Simulation summary

At the Hartree-Fock level, AlB2N3 [P-4m2] (at 1.5 GPa) shows a computed smallest direct gap of 12.41 eV.
According to hybrid DFT (HSE06), In4GaPAs4 [R3m] (+4.5% biaxial strain in the (0001) plane) has a computed smallest direct gap of 0.367 eV.
At the hybrid DFT (HSE06) level, Mg3 O2 Se1 [Immm] shows a computed smallest direct gap of 2.035 eV.
At the hybrid DFT (HSE06) level, Ba2 Ge1 O6 Si1 [P2<sub>1</sub>] shows a computed smallest direct gap of 5.928 eV.
According to PBE0, 1T-HfSe<sub>2</sub> ([1-100]–[0001] shear strain: +3%) has a computed smallest direct gap of 2.889 eV. As measured, unstrained HfSe2 (1T, P-3m1) has a smallest direct gap of 2.02 eV (reflectivity).
At the hybrid DFT (HSE06) level, K2 Na2 S1 Te1 [P4mm] shows a computed smallest direct gap of 2.813 eV.
At the HSE06+D3(BJ) level, 4H-SnS<sub>2</sub> (+1% equibiaxial strain in (0001)) shows a computed smallest direct gap of 2.392 eV. When unstrained SnS2 (P-3m1) is measured, the smallest direct gap is 2.88 eV (optical measurement).
At the evGW0@r2SCAN level, Au2BrI [P-421m] (+0.5% uniaxial strain along [110]) shows a computed smallest direct gap of 2.741 eV.
According to GW (G0W0@r2SCAN), Pt2 Se5 Te1 Ti1 [Cm] (lattice parameters set to ZrPt<sub>2</sub>Se<sub>5</sub>Te values) has a computed smallest direct gap of 0.964 eV.
At the hybrid DFT (HSE06) level, ScAuSe2 [R3m] shows a computed smallest direct gap of 1.722 eV.
At the revM11 level, B2 N1 P1 [P3m1] (pressurized to 8 GPa) shows a computed smallest direct gap of 6.720 eV.
At the hybrid DFT (HSE06) level, Ba1 I6 K2 Sn1 [R3] (ε_[11-20] = +1.6%, uniaxial) shows a computed smallest direct gap of 3.656 eV, an energy relative to the unstrained cell of 0.412 meV/atom and a uniaxial stress, positive in tension of 0.169 GPa.
According to hybrid DFT (HSE06), Ca1 O2 [Pa-3] has a computed smallest direct gap of 5.832 eV.
At the hybrid DFT (HSE06) level, As1 B2 P1 [P-4m2] (pressurized to 16 GPa) shows a computed smallest direct gap of 1.922 eV.
According to DFT (r2SCAN), As1 O4 V1 [I4<sub>1</sub>/amd] has a computed smallest direct gap of 1.669 eV.
According to CAM-B3LYP, Pt1 S6 Sn1 Ti1 [P3m1] ([1-100]–[11-20] shear strain: +1.8%) has a computed smallest direct gap of 3.710 eV.